Crystal & Space group & System & Method & Remark & Calculated direct band gap [eV] & experiment \\
\hline
In$_2$SbCl & - & 2D sheet & DFT-r2SCAN & - & 1.516 & - \\
WMoS$_2$Se$_2$ & P$\bar{6}$m2, #187 & - & DFT-HSE06 & - & 0.922 & WMoS2Se2 (alloy, P63/mmc): optical gap = 1.74 eV (nanostructure, UV-Vis absorbance) \\
CsNa$_3$Se$_6$ & Cm, #8 & - & HSE06@PBE & - & 1.557 & - \\
stannic sulfide (SnS$_2$) & Fd$\bar{3}$m, #227 & - & HSE06@PBE & - & 2.030 & SnS2 (CdI2 type, P-3m1): smallest direct gap = 2.88 eV (single crystal, forbidden direct transitions, optical absorption) \\
red copper oxide (Cu$_2$O) & Pn$\bar{3}$m, #224 & +3% uniaxial strain along [111], other dimensions held & GW (G0W0@PBE) & doubtful: the result may have an error that comes from the set-up or the analysis & 1.205 & unstrained Cu2O (cuprite, Pn-3m): band gap = 2.17 eV \\
NaCsSe & P4/nmm, #129 & - & DFT-HSE06 & - & 2.446 & - \\
BiScAl$_2$O$_6$ & R3, #146 & - & DFT-HSE06 & - & 4.202 & - \\
Ge$_3$Si$_3$N$_8$ & Pm, #6 & -3% biaxial strain in the (001) plane & HSE06@PBE & - & 4.683 & - \\
Ba$_2$ScTaO$_6$ & P4/mmm, #123 & - & GW (G0W0@PBE) & - & 2.637 & Ba2ScTaO6 (Fm-3m): band gap = 4.66 eV (powder, diffuse reflectance) \\
AuCo4AlS8 & F-43m & at 4 GPa & DFT-PBEsol & - & 0.555 & - \\
Si$_3$H & P$\bar{3}$m1, #164 & +1% biaxial strain in the (0001) plane & LDA (VWN) & - & 1.091 & - \\
Pb2HfTiO6 & Pmm2 & +2% uniaxial strain along [010], other dimensions held & DFT-PBEsol & - & 2.315 & - \\
CuAu-ordered Ga2SbAs & P-4m2 & - & DFT-r2SCAN & - & 0.231 & GaAs0.5Sb0.5 (alloy, F-43m): band gap = 0.81 eV \\
MgZn$_2$Se$_3$ & Imm2, #44 & +3% uniaxial strain along [001] & HSE06@PBE & - & 2.587 & - \\
trigermanium tetranitride (Ge$_3$N$_4$) & P31c, #159 & - & DFT (LDA) & - & 2.413 & - \\
ScGaAl$_2$O$_6$ & R3, #146 & - & DFT (LDA) & - & 4.101 & - \\
aluminium arsenide (AlAs) & - & -3% biaxial strain in the (001) plane, other dimensions held & DFT-r2SCAN & - & 3.104 & unstrained AlAs (F-43m): smallest direct gap = 3.13 eV \\
beta-Si3N4 & P63/m & +0.8% biaxial strain in the (0001) plane & DFT-HSE06 & - & 6.065 & unstrained Si3N4 (γ, spinel, Fd-3m): band gap = 5.05 eV \\
ScGaN$_2$ & R$\bar{3}$m, #166 & - & PBE0 & - & 3.155 & - \\
Li2PbWO6 & P4/m & - & r2SCAN+rVV10 & - & 0.654 & - \\
sodium lutetium sulfide (NaLuS$_2$) & R$\bar{3}$m, #166 & - & DFT (LDA) & - & 3.026 & - \\
rubidium auride (RbAu) & Pm$\bar{3}$m, #221 & - & HSE06+D3(BJ) & - & 1.672 & - \\
Sr$_2$PbZrO$_6$ & Fm$\bar{3}$m, #225 & at 2.5 GPa & DFT-PBEsol & - & 2.924 & - \\
In$_4$AlP$_5$ & R3m, #160 & -2% biaxial strain in the (0001) plane & DFT (LDA) & - & 0.854 & Al0.2In0.8P (P63mc): band gap = 1.8 eV (nanostructure, 300 K, broad cathodoluminescence peak assigned to the shell) \\
BaSrZr2O6 & Amm2 & -1.5% biaxial strain in the (001) plane & HSE06@PBE & - & 5.418 & - \\
GaSBr & Pmmn, #59 & on the lattice of CrSBr & HSE03 & - & 1.790 & - \\
CdPbO$_2$ & P4mm, #99 & - & PBE0@PBE & - & 3.772 & - \\
NaPF$_4$ & Cmcm, #63 & on the lattice of NaBF4 & HSE06@PBE & - & 4.484 & - \\
Sn3GeO8 & Pmmm & +0.75% shear strain between [001] and [010] & PBE0@PBE & - & 2.859 & - \\
dolomite CaMgC2O6 & R-3 & - & AM05+U & - & 5.469 & - \\
V2MnCoAs2 & R3m & -4.5% biaxial strain in the (11-20) plane, other dimensions held & DFT-PBE & doubtful: the gap is so narrow that the bands may be crossed or inverted & 0.117 & - \\
Sn$_3$Ge$_3$N$_8$ & Pm, #6 & +2.25% biaxial strain in the (001) plane & BLYP & - & 0.699 & - \\